DFT results

We ran rSCAN on B₂BaO₆Si (R3̄) and found that its calculated minimum direct band gap is 5.481 eV.
We ran ωB97X on O₃Sn₂ (R3̄) ((0001) plane strained biaxially by +1.2%) and found that its calculated minimum direct band gap is 7.777 eV.
We ran PBEsol+D3 on Cs2GeP2 (Ibam) (-1.2% biaxial strain in the (100) plane) and found that its calculated minimum direct band gap is 1.478 eV.
When Ga8P5Sb3 (Pm) is calculated with DFT (r2SCAN), the calculated minimum direct band gap is 0.195 eV.
We ran DFT (r2SCAN) on Cd₄HgSSe₄ (R3m) ((0001) plane strained biaxially by +0.8%) and found that its calculated minimum direct band gap is 0.496 eV.
We ran DD-RSH-CAM on LiHfNO (P-6m2) and found that its calculated minimum direct band gap is 3.768 eV.
We ran hybrid DFT (HSE06) on MgCd5ZnTe7 (R3m) and found that its calculated minimum direct band gap is 1.668 eV.
We ran evGW0@r²SCAN on AgGa₂LiS₄ (I4̄2m) ((001) plane strained biaxially by +1.2%) and found that its calculated minimum direct band gap is 2.940 eV.
We ran HSEsol on AgGaSeTe (Cc) and found that its calculated minimum direct band gap is 1.133 eV.
When ordered Na₂S₀.₅Se₀.₅ (R3̄m) is calculated with RS-DDH, the calculated minimum direct band gap is 3.905 eV.
In experiments on O5Ta2 (Amm2), the band gap is 4.0 eV (powder, diffuse reflectance). We ran HSE06+D3(BJ) on O₅Ta₂ (Pmmn) and found that its calculated minimum direct band gap is 4.402 eV.
In the lab, ScNbO4 (P2/c) shows an optical gap of 4.8 eV (from a fit with excitons, not a Tauc plot, at room temperature, by diffuse reflectance, on a powder). When ScNbO4 (Pnc2) is calculated with HISS, the calculated minimum direct band gap is 5.829 eV.
When BeCd₂MgSe₄ (Pm) (at the lattice parameters of MgCd₂BeS₄) is calculated with DFT (LDA), the calculated minimum direct band gap is 1.424 eV.
When AlCdPSe (R3m) is calculated with r²SCAN+D3(BJ), the calculated minimum direct band gap is 2.022 eV.
We ran ωB97X on NaLiMgSe2 (P3m1) and found that its calculated minimum direct band gap is 7.699 eV.
When BiGaO₃ (Cm) (at p = 3 GPa) is calculated with hybrid DFT (HSE06), the calculated minimum direct band gap is 4.002 eV.
We ran DFT-PBEsol on Al₄As₂PSb (R3m) and found that its calculated minimum direct band gap is 0.666 eV.
When As₂Na₄Sr (R3̄m) is calculated with hybrid DFT (HSE06), the calculated minimum direct band gap is 1.113 eV and the reciprocal of the direction-averaged inverse hole effective mass is 0.561 m_0.
We ran DD-r²SCANH on AsB₂Sb (P4̄m2) (-1.5% [001] uniaxial strain) and found that its calculated minimum direct band gap is 1.326 eV.
When GaB2N2P (I-4m2) (-1.2% biaxial strain in the (001) plane) is calculated with HSE06@PBE, the calculated minimum direct band gap is 1.847 eV.
When Sc2GeO5 (Cmc21) is calculated with DFT-PBEsol, the calculated minimum direct band gap is 3.546 eV.
We ran DD-r²SCANH on AgAlCl₆Rb₂ (Fm3̄m) and found that its calculated minimum direct band gap is 5.597 eV.
We ran hybrid DFT (HSE06) on HfTiO4 (I41md) (+2.4% uniaxial strain along [001]) and found that its calculated minimum direct band gap is 4.124 eV, its strain energy per atom is 8.080 meV per atom and its uniaxial tensile stress (negative in compression) is 9.304 GPa.
We ran rVV10 on Ag₂Cl₆KY (R3̄) and found that its calculated minimum direct band gap is 3.005 eV.